Calculations on SrCaAg2 [P4/mmm] with PBEsol yield a volume of 26 Å³ per atom.
Calculations on wurtzstannite copper zinc tin sulphide with PET-OMAD-S (machine-learned potential) yield a volume of 19 Å³ per atom. When Cu2ZnSnS4 (I-4) is measured, the volume is 20.02 Å³/atom (293 K, diffraction).
Calculations on Ni3PdB2 [Pm] with MACE-MPA-0 (machine-learned potential) yield a volume of 10 Å³ per atom.
With PBEsol, we obtain for Cu4Ge2SeSTe4 [Cm, #8] a volume of 24 Å³ per atom.